Simulation summary

HSE06 hybrid DFT predicts that NaIn(TeO3)2 (Pbca) has a lattice parameter a of 8.347 angstrom, a b lattice parameter of 13.669 angstrom and a c-axis length of 10.664 angstrom. In experiments on it, a = 8.265, b = 13.568, c = 10.673 Å (298 K, diffraction, on the paper's own axes).
revPBE+D3 predicts that zinc-blende GaSb has a lattice parameter a of 6.102 angstrom. In the lab, it shows a = 6.1 Å (cubic).
r2SCAN meta-GGA predicts that C15 NbCr2 (Fd-3m) has a lattice parameter a of 6.914 angstrom. In the lab, it shows a = 6.974 Å (diffraction).
vdW-DF-cx predicts that Cd4P2I3 (Pbca) has a lattice parameter a of 12.540 angstrom, a b lattice parameter of 12.899 angstrom and a c-axis length of 12.640 angstrom. As measured, it has a = 12.654, b = 12.89, c = 12.725 Å (diffraction, on the paper's own axes).
HSEsol gives tetragonal spinel LiZnNbO4 (P4322) a lattice parameter a of 6.026 angstrom and a c-axis length of 8.302 angstrom. In experiments on LiZnNbO4 (P4322), a = 6.08, c = 8.399 Å (diffraction).
DFT-LDA predicts that LiMnPO4 (Pnma, #62) has a lattice parameter a of 10.209 angstrom, a b lattice parameter of 5.969 angstrom and a c-axis length of 4.651 angstrom. In the lab, it shows a = 10.419, b = 6.088, c = 4.73 Å (150 K, four-circle X-ray diffraction, on the paper's own axes).
vdW-DF-cx predicts that Heusler Pd2TiSn has a lattice parameter a of 6.388 angstrom. When Pd2TiSn (Fm-3m) is measured, a = 6.335 Å (cubic MnCu2Al-type full Heusler, 300 K, powder XRD).
r2SCAN meta-GGA predicts that Rh2TiSn (I4/mmm, #139) has a lattice parameter a of 4.120 angstrom and a c-axis length of 7.311 angstrom.
PBE+D3 predicts that LaPt (Cmcm, #63) has a lattice parameter a of 3.937 angstrom, a b lattice parameter of 11.014 angstrom and a c-axis length of 4.530 angstrom. In experiments on it, a = 3.974, b = 11.037, c = 4.558 Å (on the paper's own axes).
r2SCAN meta-GGA gives alpha-KNO3 a lattice parameter a of 6.226 angstrom, a b lattice parameter of 5.421 angstrom and a c-axis length of 9.198 angstrom. In experiments on it, a = 6.431, b = 5.414, c = 9.166 Å (298 K, diffraction, on the paper's own axes).
PBE+U gives cubic KMnF3 a lattice parameter a of 4.278 angstrom. In the lab, it shows a = 4.189 Å (cubic perovskite, 298 K).
r2SCAN meta-GGA gives Li2SO4·H2O (P2_1, #4) a lattice parameter a of 5.460 angstrom, a b lattice parameter of 4.826 angstrom and a c-axis length of 8.144 angstrom. Measurements on it find a = 5.448, b = 4.834, c = 8.141 Å (single crystal, 90 K, single-crystal X-ray diffraction, on the paper's own axes).
B3LYP predicts that orthorhombic SrZrO3 (Pnma, #62) has a lattice parameter a of 5.879 angstrom, a b lattice parameter of 8.259 angstrom and a c-axis length of 5.823 angstrom. As measured, it has a = 5.821, b = 8.208, c = 5.801 Å (orthorhombic perovskite, Pnma setting, powder XRD, on the paper's own axes).
DFT-LDA gives MgCu2-type ScNi2 a lattice parameter a of 6.730 angstrom. In experiments on ScNi2 (Fd-3m), a = 6.906 Å (diffraction).
vdW-DF2 predicts that rock-salt CaO has a lattice parameter a of 4.877 angstrom. As measured, it has a = 4.799 Å (lime, cubic).
revPBE+D3 predicts that tausonite (SrTiO3) has a lattice parameter a of 3.911 angstrom. In the lab, it shows a = 3.905 Å (diffraction).